Au2 Ni1 Pd1 Sn4 (P2/m) by r²SCAN+SOC -> mean density of states in a window of roughly ±0.4 eV centred on E_F 0.391 states/eV per atom
kesterite Cu2ZnGeS4 (I-4), Na_Zn defect, 1 of 4 replaced by HSE06 -> calculated largest spacing between adjacent energy levels near the Fermi level 1.978 eV, calculated energy gap between occupied and unoccupied states 0.000 eV; vs measured: undoped Cu2ZnGeS4 (I-4): band gap 2.07 eV (300 K, optical transmission)
trigonal Te (P3121), Te_i[0] defect, 27-atom simulation cell by PBEsol -> maximum host-atom displacement Δr_max 1.022 Å
P2 Ru2 Sc1 (I4/mmm), (100) surface, 6.0 Å thick layer by optB86b-vdW -> mean density of states in a window of roughly ±0.2 eV centred on E_F 0.656 states/eV per atom